{"formula": "ordered Cd₀.₆Zn₀.₄Se₀.₆Te₀.₂S₀.₂", "sg": "No. 8", "xc": "PBEsol", "atomic volume [A^3/atom]": 26.0}
{"formula": "MgSbTe₂Br", "sg": "No. 12", "xc": "r2SCAN", "compression modulus [GPa]": 22}
{"formula": "B2NSb", "case": "sheet", "xc": "r2SCAN", "VBM depth below vacuum [eV]": 4.70}
{"formula": "gamma-nickel orthosilicate", "case": "+1% isotropic strain within the (001) plane", "xc": "PBEsol", "remark": "doubtful", "directionally averaged hole effective mass (harmonic mean) [m_e]": 1.456}
{"formula": "TaPd7", "sg": "Fm-3m", "xc": "HSE06", "remark": "doubtful: it includes the strain energy of another functional's geometry", "E_form [eV atom⁻¹]": -0.35}
{"formula": "Al₄N₃P", "sg": "No. 160", "xc": "r²SCAN+rVV10", "atomic volume [A^3/atom]": 12.3}
{"formula": "NiAs-type IrSn", "sg": "No. 194", "case": "-1.5% isotropic strain within the (112̄0) plane", "xc": "AM05", "density of states within about 0.2 eV of the Fermi energy [states/eV per atom]": 0.418, "average Fermi velocity [10⁵ m/s]": 7.404}
{"formula": "ordered Mg₀.₂₅Cd₀.₂₅Zn₀.₅O", "sg": "No. 119", "xc": "PBEsol+U", "remark": "doubtful", "directionally averaged hole effective mass (harmonic mean) [m_e]": 0.670}
{"formula": "C16H12N2O8PtS4", "sg": "P-1", "xc": "HISS+SOC", "electron effective mass [m_e]": 1.31}
{"formula": "Ca₂PtO₄", "sg": "No. 65", "xc": "HSE06", "electron effective mass [m_e]": 1.11}
{"formula": "Ba₆SnO₈", "sg": "No. 225", "xc": "PBEsol", "lowest zone-center optical phonon frequency (negative if imaginary) [cm^-1]": 25.83}
{"formula": "Ga7P2Bi2Sb3", "sg": "R3m", "xc": "optPBE-vdW", "atomic volume [A^3/atom]": 28.6}
{"formula": "ordered Mg₀.₂Cd₀.₈Te", "sg": "No. 160", "xc": "r2SCAN", "electron effective mass [m_e]": 0.11}
{"formula": "CsCuO", "sg": "I4/mmm", "xc": "PBEsol", "shear modulus (VRH average) [GPa]": 9.08, "polycrystalline Young's modulus (Hill) [GPa]": 24.51, "C11 [GPa]": 43.59, "C12 [GPa]": 19.87, "C13 [GPa]": 16.59}
{"formula": "MnGaGe", "sg": "No. 129", "case": "ferromagnetic configuration", "xc": "AM05", "remark": "doubtful: the result may owe much to the strain of another method's geometry", "net magnetic moment μ [μB per atom]": 0.76, "experiment": "MnGaGe (P4/nmm): saturation moment per atom = 0.5533 μB (4.2 K, saturation magnetization)"}
{"formula": "Mg₄Nb₂S₉", "sg": "No. 176", "xc": "HSE06", "calculated direct gap E_g,dir [eV]": 2.443}